Computed values

ordered GeS<sub>0.2</sub>Se<sub>0.6</sub>Te<sub>0.2</sub> in #160 by r2SCAN meta-GGA (remark: without LO-TO splitting) -> highest-frequency Γ mode without LO–TO splitting 254 cm⁻¹
KHTe in #11 by DFT (PBEsol) -> average distance from the K site to its 10 nearest neighbors 3.448 Å
Pb2Sn2SSe3 in Pmm2 by PET-OMat-S (machine-learned potential) -> formation enthalpy -0.49 eV/atom
Pb3HgSeTe3 in Amm2 by HLE16 -> directional harmonic mean hole mass ⟨1/m<sub>h</sub>*⟩⁻¹ 0.279 m₀
Ni<sub>5</sub>Pd<sub>3</sub>Ag<sub>2</sub> in #5 by HSE06 hybrid DFT (remark: doubtful: the cell isn't fully relaxed) -> formation enthalpy -0.11 eV/atom
InAl<sub>2</sub>P<sub>2</sub>Sb in #119 by DFT (PBEsol) -> polycrystalline transverse sound velocity 2.979 km/s, Debye temperature from elastic constants 339.1 K
gamma-silicon nitride, +1.8% shear deformation between [001] and [110] by r2SCAN meta-GGA -> average nearest-neighbor distance 1.801 Å, shortest bond length from N to its first coordination sphere 1.761 Å, maximum distance from N to its first-shell neighbors 1.879 Å
W<sub>2</sub>Al in #140 by HSE12s -> C<sub>33</sub> 441.1 GPa, C<sub>44</sub> 132.7 GPa, Poisson's ratio (Voigt–Reuss–Hill average) 0.290, aggregate compressional wave velocity V<sub>P</sub> 5.479 km/s, polycrystalline transverse sound velocity 2.979 km/s, Debye temperature from elastic constants 400.6 K
Sc<sub>2</sub>GaN<sub>3</sub> in #71, biaxial ε<sub>∥</sub> = -1.2%, (001) plane by r2SCAN meta-GGA -> volume 10.7 A^3/atom
ordered Ca<sub>2</sub>SnSe<sub>0.5</sub>S<sub>3.5</sub> in #6 by SCAN+rVV10 -> theoretical band gap 0.92 eV
TeCl<sub>3</sub> in #8 by HSE06+D3 -> lowest optical phonon frequency at Γ (imaginary shown as negative) 26.13 cm⁻¹
Li<sub>4</sub>H<sub>2</sub>O<sub>2</sub>BrCl in #6 by r2SCAN meta-GGA -> mean first-shell distance ⟨R⟩ for the Li site 2.272 Å
Au2AgIn2Sn in P-4m2, -2.25% biaxial strain in the (001) plane by DFT (PBEsol) -> D(E) averaged from about 0.2 eV below to about 0.2 eV above E<sub>F</sub> 0.336 states/eV per atom, mean in-plane normal stress in the tension-positive convention -0.982 GPa
trigonal selenium in #152, +1.12% shear deformation between [0001] and [1-100] by DFT-LDA (remark: doubtful: it relaxed to a cell whose proportions differ from the given one's by over 8%) -> strain energy 0.376 meV atom⁻¹, shear stress 0.569 GPa
Zr<sub>6</sub>PtPd in #200 by TM -> volume 20.0 A^3/atom
lutetium tantalate in #63 by r²SCAN+D3(BJ)-ATM -> lowest optical phonon frequency at Γ (imaginary shown as negative) 88.47 cm⁻¹, average electronic part of the relative permittivity 3.436, static refractive index n(0) averaged over directions 1.854 [experiment: LuTaO4 (M'-type fergusonite, P2/a, P2/c): electronic permittivity = 4.18 (ceramic, 300 K, infrared reflectivity fit)]
MgCd3STe3 in Pm by HSE06 hybrid DFT -> maximum zone-centre phonon frequency ω<sub>max</sub> of the modelled cell 304.8 cm⁻¹
WTa<sub>3</sub> in #65 by PET-MAD-S 1.6 (machine-learned potential) -> formation enthalpy -0.03 eV/atom
ordered Cd<sub>0.5</sub>Zn<sub>0.5</sub>SiSbP in #5 by DFT-LDA -> formation enthalpy -0.03 eV/atom
zircon (ZrSiO<sub>4</sub>), biaxial ε<sub>∥</sub> = -1%, (110) plane by r²SCAN-L -> volume 10.9 A^3/atom [experiment: unstrained ZrSiO4 (I41/amd): volume = 10.88 Å³/atom (diffraction)]
ordered Cd<sub>0.625</sub>Hg<sub>0.375</sub>S in #156 by AM05 (remark: doubtful: it includes the strain energy of another functional's geometry) -> formation enthalpy -0.41 eV/atom
In<sub>3</sub>BN<sub>2</sub>P<sub>2</sub> in #115 by rev-vdW-DF2 -> D(E) averaged from about 0.2 eV below to about 0.2 eV above E<sub>F</sub> 0.127 states/eV per atom
Ba<sub>2</sub>AuSb in #225 by DFT (PBEsol) (remark: without LO-TO splitting) -> highest-frequency Γ mode without LO–TO splitting 102 cm⁻¹
Ba<sub>2</sub>MgS<sub>3</sub> in #71 by HSE06 hybrid DFT (remark: doubtful) -> directional harmonic mean hole mass ⟨1/m<sub>h</sub>*⟩⁻¹ 0.663 m₀